We ran PBE+U on SrMn₂B₂O₇ in R32, No. 155 and found that its lattice parameter a is 5.116 angstrom and its c is 25.36 angstrom. When a sheet of HfPtS4 is calculated with PBEsol, the lattice parameter a is 3.575 angstrom, the lattice parameter b is 5.860 angstrom, the ⟨dNN⟩ is 2.429 angstrom, the thickness between the outermost atoms is 2.957 angstrom, the distance from hafnium to the closest atom in its first coordination shell is 2.533 angstrom and the distance from Hf to its farthest first-shell neighbor is 2.539 angstrom. We ran PBE on ZrTaC₂ in Pmm2, No. 25 (+1% equibiaxial strain in (010)) and found that its lattice parameter a is 2.924 angstrom, its lattice parameter b is 3.134 angstrom, its c is 5.571 angstrom, its density is 9.635 g/cm3, its ⟨dNN⟩ is 2.293 angstrom and its distance from tantalum to the closest atom in its first coordination shell is 2.249 angstrom. When VMoN₂ in P6₃/mmc, No. 194 (+0.8% equibiaxial strain in (0001)) is calculated with PBE, the lattice parameter a is 2.817 angstrom, the c is 11.01 angstrom, the density is 7.675 g/cm3, the ⟨dNN⟩ is 2.104 angstrom, the distance from vanadium to the closest atom in its first coordination shell is 2.075 angstrom and the distance from V to its farthest first-shell neighbor is 2.075 angstrom. When CePO₄ in P6₂22, No. 180 is calculated with PBEsol, the lattice parameter a is 7.134 angstrom, the c is 6.377 angstrom, the density is 4.167 g/cm3 and the ⟨dNN⟩ is 1.692 angstrom. When CePO4 (P6222) is measured, a = 7.07, c = 6.45 Å (hexagonal) and the density is 4.19 g/cm³ (hexagonal). We ran PBE+D3(BJ) on Sb₂SSeI₂ in Pmn2₁, No. 31 (+1.2% [010] uniaxial strain) and found that its lattice parameter a is 4.077 angstrom, its lattice parameter b is 8.653 angstrom, its c is 10.22 angstrom, its density is 5.607 g/cm3, its ⟨dNN⟩ is 2.763 angstrom and its distance from sulfur to the closest atom in its first coordination shell is 2.506 angstrom. When delafossite CuInO2 in R-3m (-2% biaxial strain in the (0001) plane) is calculated with PBEsol, the lattice parameter a is 3.244 angstrom, the c is 17.53 angstrom, the density is 6.558 g/cm3, the ⟨dNN⟩ is 1.913 angstrom, the distance from indium to the closest atom in its first coordination shell is 2.169 angstrom and the distance from In to its farthest first-shell neighbor is 2.169 angstrom. In experiments on unstrained CuInO2 (3-layer polytype, R-3m), a = 3.29, c = 17.39 Å (powder). We ran PBE on ordered Hf₀.₅Ti₀.₅N in Pmmn, No. 59 (at 3 gigapascals) and found that its lattice parameter a is 3.051 angstrom, its lattice parameter b is 5.283 angstrom, its c is 5.247 angstrom, its density is 9.989 g/cm3, its ⟨dNN⟩ is 2.176 angstrom and its distance from hafnium to the closest atom in its first coordination shell is 2.220 angstrom. We ran PBE on IrCo₃GeSi₃ in R3, No. 146 and found that its lattice parameter a is 6.445 angstrom, its c is 7.998 angstrom, its density is 9.107 g/cm3, its ⟨dNN⟩ is 2.360 angstrom, its distance from silicon to the closest atom in its first coordination shell is 2.346 angstrom and its distance from Si to its farthest first-shell neighbor is 2.961 angstrom. When Na₂HgI₄ in I-4, No. 82 (-1% equibiaxial strain in (001)) is calculated with r2SCAN, the lattice parameter a is 6.731 angstrom, the c is 13.54 angstrom, the density is 4.084 g/cm3, the ⟨dNN⟩ is 2.905 angstrom, the distance from sodium to the closest atom in its first coordination shell is 3.062 angstrom and the distance from Na to its farthest first-shell neighbor is 3.072 angstrom. When PrCo4P12 in Im-3 is calculated with PBE, the lattice parameter a is 7.823 angstrom. We ran PBE+D3(BJ) on TiAsCl in P3m1, No. 156 and found that its lattice parameter a is 3.456 angstrom, its c is 5.915 angstrom, its density is 4.294 g/cm3, its ⟨dNN⟩ is 2.500 angstrom, its distance from arsenic to the closest atom in its first coordination shell is 2.475 angstrom and its distance from As to its farthest first-shell neighbor is 2.475 angstrom. When ordered Si₀.₅Ge₂.₅N₄ in Pm, No. 6 (-1% [010] uniaxial strain) is calculated with PBEsol, the lattice parameter a is 7.985 angstrom, the lattice parameter b is 3.022 angstrom, the c is 7.999 angstrom, the density is 4.994 g/cm3, the ⟨dNN⟩ is 1.802 angstrom and the distance from germanium to the closest atom in its first coordination shell is 1.815 angstrom. When hexagonal YFeO₃ in P6₃/mmc, No. 194 (spin-restricted) is calculated with r2SCAN, the lattice parameter a is 3.400 angstrom, the c is 11.83 angstrom, the density is 5.404 g/cm3 and the ⟨dNN⟩ is 1.973 angstrom. In the lab, YFeO3 (P63/mmc) shows a = 3.51, c = 11.759 Å (Rietveld refinement of powder diffraction). In the lab, YFeO3 (perovskite, Pnma) shows a density of 5.667 g/cm³ (from unit-cell volume). We ran PBEsol on TiSiO₄ in Cmmm, No. 65 and found that its lattice parameter a is 6.239 angstrom, its lattice parameter b is 6.294 angstrom, its c is 2.785 angstrom, its density is 4.249 g/cm3 and its ⟨dNN⟩ is 1.826 angstrom. When ordered Hf₀.₅Ti₀.₅O₂ in Pmn2₁, No. 31 is calculated with PBEsol, the lattice parameter a is 3.882 angstrom, the lattice parameter b is 6.208 angstrom, the c is 9.223 angstrom, the density is 4.338 g/cm3, the ⟨dNN⟩ is 1.883 angstrom and the distance from titanium to the closest atom in its first coordination shell is 1.790 angstrom. Experiment gives Hf0.5Ti0.5O2 (Pbcn) a density of 7.21 g/cm³.